Computed values

* CaFe2O4 (Pnma), (100) surface, slab: large: r2SCAN meta-GGA hydrogen adsorption energy calculated with the r²SCAN functional -0.586 eV
* BaAg5 (P6/mmm): r2SCAN meta-GGA bulk modulus 63 GPa
* ScCl (scandium monochloride) (Fm-3m), no spin: r2SCAN meta-GGA theoretical density 3.76 g/cm³, cohesion energy 3.72 eV atom⁻¹, DOS(E_F) 0.764 per eV per atom
* V3SiC (Cmcm): r²SCAN+rVV10 magnetic moment 0.00 μ_B/atom
* Ag6GeO4(SO4) (I41/amd): r2SCAN meta-GGA bulk modulus 80 GPa
* HfZr2N4 (Pnma): HSE06 hybrid DFT computed bandgap 0.64 eV
* K6ZnS4 (P63mc): a fit to the RPA's screening (on r²SCAN's bands) screening wavenumber 1.19 Å⁻¹
* AlTaO4 (P2/c): r2SCAN meta-GGA volume per atom 10.0 Å3/atom; vs measured: AlTaO4 (C2/m): volume 11.73 Å³/atom (diffraction)